DFT results

crystal & symmetry & system & theory & remark & volume [Å³/atom] & measured \\
\hline
rhombohedral Ga4Al3Sb2As5 & R3m & - & PBEsol & - & 24.5 & - \\
Rh8Ag & I4/mmm & - & SevenNet-0 (machine-learned potential) & doubtful: it relaxed to a cell whose proportions differ from the given one's by over 8% & 14.7 & - \\
Hg2SSe & I41/amd & - & PBEsol & - & 21.7 & - \\
MgHfNi4 & F-43m & -1.2% biaxial strain in the (001) plane & PET-MAD-S 1.6 (machine-learned potential) & - & 12.7 & - \\
monoclinic Hf2N2O & C2/m & +1% biaxial strain in the (001) plane & PET-OMat-S+D3(BJ) (machine-learned potential) & - & 11.9 & - \\
tetragonal Ag8Sn & I4/mmm & - & HSE06 & - & 18.3 & - \\
hexagonal barium platinate & P63/mmc & - & PBEsol & - & 15.1 & - \\
rhombohedral magnesium aluminate & R3m & - & HSE06 & - & 9.4 & MgAl2O4 (Fd-3m): volume = 9.45 Å³/atom (diffraction) \\
Hf5TiRh8In2 & P2/m & -1.2% biaxial strain in the (100) plane & r2SCAN & - & 16.6 & - \\
monoclinic TaPtGe & P21/m & - & HSE06 & - & 16.1 & - \\
monoclinic TiMnTe4 & C2/m & +1.6% biaxial strain in the (100) plane & r2SCAN+rVV10 & - & 27.6 & - \\
CaTe & Pm-3m & - & r2SCAN & - & 30.2 & CaTe (Fm-3m): volume = 31.93 Å³/atom (diffraction) \\
monoclinic InNbP2O8 & C2/m & - & r2SCAN & - & 15.6 & - \\
orthorhombic HgGe2SnSe4 & Cmmm & - & PET-OMat-S (machine-learned potential) & - & 24.6 & - \\
Ni3In & Pm-3m & no spin & PBEsol & - & 12.4 & - \\
rhombohedral Ga7P2As4Sb & R3m & - & LDA & - & 22.5 & - \\
HfPd8 & I4/mmm & +2% uniaxial strain along [001] & PBEsol & - & 15.0 & - \\
ZrPdSi & P-62m & - & PET-OMat-S (machine-learned potential) & - & 16.7 & - \\
Li2CdPbO4 & Cmmm & - & PBEsol & - & 11.4 & - \\
monoclinic Mg2Y2Rh4SnSi3 & C2/m & - & PBEsol & - & 17.2 & - \\
hexagonal TiPtAl & P63/mmc & - & LAK & - & 15.6 & - \\
Ta2Mo8AlNi & P-1 & - & r2SCAN & - & 15.6 & - \\
hexagonal Mg6NiGa2 & P-62m & - & LDA & - & 18.4 & - \\
Li3BiSe4 & I-42m & - & PET-OMat-S (machine-learned potential) & - & 26.6 & - \\